Calculated properties

[v2-sregTM] Sc8C2O in #12, neutral H at an interstitial site (H_i), 33-atom cell: density of states within about 0.4 eV of the Fermi level = 1.006 states/eV per atom
[r2SCAN+D3(BJ)] HfZr3S4Se4 in #1: lattice constant a = 3.719 Å, lattice constant b = 6.435 Å, lattice constant c = 12.67 Å
[DFT (PBEsol)] HfNi4Al3 in P4/mmm, neutral Hf vacancy, 32-atom cell: density of states within about 0.4 eV of the Fermi level = 0.579 states/eV per atom
[hybrid DFT (HSE06)] ZrNi2Si2 in #139, Ti replacing Zr (Ti_Zr), 1 in 5: substitution energy = 1.2 eV
[DFT (PBEsol)] aluminium arsenate in #4: volume = 17 Å³ per atom [lab value: AlAsO4 (P3121): volume = 13.61 Å³/atom (173 K, diffraction)]
[DFT (r2SCAN)] Ca2Zn3Ge in #26: density of states within about 0.4 eV of the Fermi level = 0.335 states/eV per atom
[DFT (r2SCAN)] Fe5Co6Si in #71: lowest optical phonon at the zone centre (negative if imaginary) = 154.2 cm⁻¹
[DFT-LDA] SrNi4P2 in #136 (remark: doubtful: it includes the strain energy of another functional's geometry): formation energy = -0.7 eV per atom
[DFT-LDA] CaCu3SiGe3O12 in #148: net magnetic moment = 0.1 μB per atom
[HISS+SOC] HfNbN2 (1 1 0) in #57, 8.0 Å film: calculated band gap = 0.0 eV
[DFT (r2SCAN)] SrIr2In2 in #139: formation energy = -0.4 eV per atom
[GAM] RbNbS3 (1 1 0) in #36, 12.2 Å film: ionization potential = 4.6 eV
[MEAM (force field)] Pt3Cu2 in #83: shear modulus (Hill average) = 51.50 GPa, Young's modulus (Hill average) = 142.7 GPa, elastic constant C11 = 284.9 GPa, elastic constant C12 = 192.5 GPa, elastic constant C13 = 182.3 GPa, elastic constant C33 = 221.1 GPa
[AM05] double perovskite La2MnNiO6 in #14, neutral O interstitial (O_i), 40-atom cell: calculated gap between filled and empty levels = 0.191 eV
[r2SCAN+rVV10] TiMnSe4 in #12, 2D form, 2 layers: net magnetic moment = 0.5 μB per atom
[PET-MAD-S 1.6 (machine-learned potential)] Ir2AuZn3 (1 1 0) in #123, 4.4 Å film: surface energy = 1.5 J/m²
[DFT (r2SCAN)] HfTi3Si4 in Pmc21, neutral Si vacancy (next to 2 Hf, 2 Si and 5 Ti), 32-atom cell, from the pure elements: formation energy = 2.8 eV
[hybrid DFT (HSE06)] Hf3Zr3ZnBi2 in #157, Sn replacing Bi (Sn_Bi), 1 in 12: substitution energy = -0.2 eV
[DFT (r2SCAN)] Sr2CrN3 in P-1, Ba substituting for Sr (site 1 of 2), 1 in 12: lattice constant a = 5.763 Å, lattice constant b = 5.965 Å, lattice constant c = 6.667 Å, mean distance from the doped site to its 6 nearest neighbours = 2.764 Å, change in volume per atom = 1.457 %
[hybrid DFT (HSE06)] Pb3S2Se (0 1 0) in #11, 8.4 Å film (remark: doubtful: it includes the strain energy of another functional's geometry): surface energy = 0.2 J/m²
[hybrid DFT (HSE06)] CoSb2O6 in P-31m, (11-20) surface, 10.4 Å film (remark: not the ground state): calculated band gap = 1.8 eV [lab value: bulk CoSb2O6 (P42/mnm): optical gap = 1.82 eV (powder, UV-visible spectroscopy)]
[DFT (PBEsol)] RbK2Cu3As2 in #166, neutral vacant Rb site (Va_Rb), 32-atom cell, from the pure elements: formation energy = 1.7 eV
[HISS+SOC] Cs3IrH6 in Fm-3m, (110) surface, 12.7 Å film: calculated smallest direct gap = 2.641 eV
[TASK] Pt8Sn (1 0 0) in #139, 8.4 Å film (remark: doubtful): density of states within about 0.2 eV of the Fermi level = 1.073 states/eV per atom
[DFT (r2SCAN)] stannite Cu2HgGeTe4 (1 0 0), 12.3 Å film: mean distance to the nearest neighbour = 2.631 Å, distance between the film's outermost nuclei = 12.77 Å, shortest distance between two atoms = 2.487 Å
[DFT (PBEsol)] Cd2Zn2S3Se in R3m, (11-20) surface, 4.0 Å film: surface energy = 0.3 J/m²
[hybrid DFT (HSE06)] TaW2Mo (0 1 0) in #44, 11.2 Å film: calculated band gap = 0.0 eV
[DFT (PBEsol)] Hf4AuS8 in #119, neutral vacant S site (Va_S) (4-fold site), 26-atom cell: density of states within about 0.4 eV of the Fermi level = 0.314 states/eV per atom
[DFT (r2SCAN)] Nb3B2 in P4/mbm, Mn substituting for Nb (12-fold site), 2.78% Mn: lattice constant a = 6.182 Å, lattice constant c = 3.289 Å, mean distance from the doped site to its 12 nearest neighbours = 2.671 Å, change in volume per atom = -0.915 %
[DFT (PBEsol)] Co3GaAl2 (1 1 0) in #123, 4.0 Å film: calculated band gap = 0.0 eV
[vdW-DF3-opt1] RuIrCuAl (1 1 0) in #99, 8.1 Å film: density of states within about 0.2 eV of the Fermi level = 0.833 states/eV per atom
[r2SCAN+SOC] Zr6Ti12O in R-3m, neutral H interstitial, 38-atom cell: density of states within about 0.4 eV of the Fermi level = 1.057 states/eV per atom